LDA (VWN) run on WTiSe2Te2 in P3m1 finished: average DOS within approximately ±0.2 eV of the Fermi level = 0.406 states/eV per atom
PBEsol+D3(BJ) run on rhombohedral IKO3, initial space group R3 finished: V/N = 16.2 A^3/atom [experimental value: IKO3 (P1): volume = 17.76 Å³/atom (diffraction)]
PET-OMAD-S (machine-learned potential) run on Hf3NbO8 (hafnium niobium oxide) in Pmm2, orthorhombic, -1.5% strain applied along the [001] axis finished: V/N = 10.6 A^3/atom
MACE-MPA-0 (machine-learned potential) run on Zn6S4TeSe in R3 finished: formation energy = -0.71 eV atom⁻¹
PET-OMAD-S+D3(BJ) (machine-learned potential) run on GeHfO8Si2 in Pm, monoclinic finished: Hill shear modulus = 152.5 GPa, polycrystalline Young's modulus (Hill) = 382.9 GPa
DFT-HSE06 run on BiSbSeTe2, two-dimensional crystal (remark: doubtful) finished: electron affinity = 4.78 eV
optB88-vdW run on PbMgSe2 (lead magnesium selenide) in R-3m, rhombohedral, at 1 GPa finished: V/N = 25.3 A^3/atom
PBE+D3(BJ) run on NbWS4 (niobium tungsten sulfide) in Cm, monoclinic, sheared by +5.4% between the [001] and [010] axes finished: avg. NN distance r_NN = 2.407 Å, min. S–1NN distance = 2.400 Å, longest S bond length in the first coordination shell = 2.465 Å
DFT (LDA) run on MoReS3Se in P3m1, trigonal finished: computed band gap E_g = 0.00 eV
DFT-PBEsol run on β-Ge3N4 in P63/m, -1.2% biaxial strain in the (0001) plane finished: ε_zz (z normal to the (0001) plane) = 0.626 %
DFT-PBE run on S2Se3SnTeZr2, two-dimensional crystal finished: WF = 5.52 eV
PET-OMat-S (machine-learned potential) run on BaCuF4 in Cmc21 finished: V/N = 15.2 A^3/atom [experimental value: volume = 14.46 Å³/atom (diffraction)]
optB86b-vdW run on Ge2Si2VW in P4/mmm, tetragonal, +1% isotropic strain within the (001) plane finished: average DOS within approximately ±0.2 eV of the Fermi level = 0.369 states/eV per atom, elastic strain energy = 3.235 meV per atom, mean in-plane stress (negative in compression) = 3.702 GPa
DFT-PBE run on ordered HgS0.2Te0.8 in R3m, rhombohedral finished: formation energy = -0.13 eV atom⁻¹
CHGNet 0.3.0 (machine-learned potential) run on ordered In0.5Ga0.5Te in I4/mcm, tetragonal, biaxially strained by +3.6% in the (001) plane, cell otherwise fixed finished: minimum optical phonon frequency ω_min at the Γ point (imaginary modes negative) = -44.53 cm-1
MACE-MPA-0 (machine-learned potential) run on ScPb2SbO6 in P4/mmm finished: Hill shear modulus = 79.20 GPa, polycrystalline Young's modulus (Hill) = 200.4 GPa, elastic stiffness coefficient c11 = 242.4 GPa, elastic stiffness coefficient c12 = 97.72 GPa, elastic stiffness coefficient c13 = 86.62 GPa, elastic stiffness coefficient c33 = 253.8 GPa